DFT results

rock-salt LaO [Fm-3m]; DFT-PBE; computed energy gap: 0.00 eV [experiment: band gap = 0 eV (NaCl type, metallic, no gap)]
BaPdP [P63/mmc]; DFT-r2SCAN; computed energy gap: 0.00 eV
monoclinic NaYO2 [C2/c, no. 15], start: r²SCAN; GW (G0W0@r2SCAN); computed energy gap: 6.82 eV
rhombohedral Na3ScBr6 [R-3, no. 148]; DFT-HSE06; computed energy gap: 4.68 eV
rhombohedral Ca2HgBr6 [R-3, no. 148]; DFT-HSE06; computed energy gap: 3.40 eV
orthorhombic Ba2OI2 [Ibam, no. 72]; DFT-HSE06; computed energy gap: 4.02 eV
monoclinic Na3BS3 [C2/c, no. 15]; r2SCAN+rVV10; computed energy gap: 2.92 eV
cubic K3WP3 [P213, no. 198]; r2SCAN+rVV10; computed energy gap: 0.33 eV
InAlO3 [R3c]; DFT-HSE06; computed energy gap: 4.12 eV
hexagonal HfPtAl [P-62m, no. 189]; DFT-r2SCAN; computed energy gap: 0.00 eV
tetragonal LaScCu2 [P4/mmm, no. 123]; DFT-r2SCAN; computed energy gap: 0.00 eV
Hg3In2Ga4S12 [I-4]; DFT-HSE06; computed energy gap: 2.46 eV
rock-salt ScSb [Fm-3m, no. 225]; r2SCAN+rVV10; computed energy gap: 0.00 eV
orthorhombic LiZn2AlTe4 [Pnma, no. 62]; DFT-HSE06; computed energy gap: 2.40 eV
orthorhombic Tl2TiO3 [Cmc21, no. 36]; DFT-HSE06; computed energy gap: 2.80 eV
orthorhombic GaGe14VO32 [Cmmm, no. 65]; DFT-HSE06; computed energy gap: 2.52 eV
triclinic PbTi2SnO6 [P-1, no. 2]; DFT-HSE06; computed energy gap: 2.66 eV
ScWC2 [R-3m]; DFT-r2SCAN; computed energy gap: 0.00 eV
Tl2CaO4 [Cmcm]; DFT-HSE06; computed energy gap: 1.03 eV
CdTeO4 [P2/c]; DFT-HSE06; computed energy gap: 2.34 eV
chalcopyrite CuAlTe2; r2SCAN+D4; computed energy gap: 1.72 eV [experiment: band gap = 2.18 eV (single crystal, 80 K, absorption edge from transmission and reflection)]
α-NaNH2 [Fddd]; DFT-HSE06; computed energy gap: 3.32 eV
monoclinic FeAsP3 [P21, no. 4]; DFT-HSE06; computed energy gap: 1.17 eV
tetragonal ThAgAsO [P4/nmm, no. 129]; HSE06+D3; computed energy gap: 0.19 eV
tetragonal HfW2Au [P4/nmm, no. 129]; r2SCAN+rVV10; computed energy gap: 0.00 eV
tetragonal CuScTe2 [I-42d, no. 122]; DFT-HSE06; computed energy gap: 1.85 eV
cubic Ca2PCl [Fd-3m, no. 227]; DFT-HSE06; computed energy gap: 2.25 eV
InTiSeBr5 [Pc]; r2SCAN+rVV10; computed energy gap: 1.58 eV
tetragonal LaPt2Ge2 [P4/nmm, no. 129]; DFT-r2SCAN; computed energy gap: 0.00 eV [experiment: LaPt2Ge2 (P21/c): band gap = 0 eV (a metal, no gap)]
rhombohedral MgSeO3 [R-3, no. 148]; rev-vdW-DF2; computed energy gap: 3.91 eV
Ni3ZnB2 [C2/m]; DFT-r2SCAN; computed energy gap: 0.00 eV
orthorhombic TlCdZrF7 [Cmcm, no. 63]; DFT-r2SCAN; computed energy gap: 5.63 eV